Calculated properties

compound & space group & case & experiment & method & remark & result \\
\hline
ordered GaTe$_{0.5}$Se$_{0.5}$ & No. 156 & ultrathin sheet, 1-layer slab & - & HSE06@PBE & doubtful & ionization potential 5.81 eV \\
RbH & No. 139 & H$_{\mathrm{i}}^{0}$, 32-atom simulation cell, -2% equibiaxial strain parallel to (001) & undoped RbH (Fm-3m): band gap = 4.91 eV (powder, optical transmission) & hybrid DFT (HSE06) & - & calculated widest band gap in the vicinity of the Fermi level 2.201 eV; calculated ε(lowest unoccupied) − ε(highest occupied) 1.095 eV; maximum site-projected spin moment 0.032 μ_B \\
rock-salt CaO & Fm-3m & (110) surface, 10.2 Å film & CaO (Fm-3m): mean surface energy = 1.31 J/m² (heat of solution) & PET-MAD-S 1.6 (machine-learned potential) & - & surface energy 1.69 J/m^2 \\
GeSc$_{2}$Te$_{4}$ & No. 119 & (100) surface plane, 5.8 Å thick film & - & DFT (PBEsol) & - & average nearest-neighbour interatomic distance 2.756 angstrom; film thickness t from the outermost nuclear positions 3.648 angstrom; closest atom–atom distance 2.721 angstrom \\
Ti2N2O & Cmc21 & (010) surface, 12.1 Å film & - & DFT (PBE) & - & average nearest-neighbour interatomic distance 1.833 angstrom; film thickness t from the outermost nuclear positions 11.83 angstrom; closest atom–atom distance 1.762 angstrom \\
GaSc$_{5}$N$_{6}$ & No. 12 & - & - & PW91 & doubtful: it includes the strain energy of another functional's geometry & formation energy -1.62 eV per atom \\
beta-Si$_{3}$N$_{4}$ & - & (0001) surface plane, 7.3 Å thick film & bulk Si3N4 (amorphous): band gap = 5.0 eV (approximate value) & DFT (PBE) & - & calculated band gap E$_{g}$ 1.92 eV \\
Ti$_{2}$SO & No. 44 & (010) surface plane, 9.2 Å thick film & - & SevenNet-0+D3(BJ) (machine-learned potential) & - & surface energy 1.93 J/m^2 \\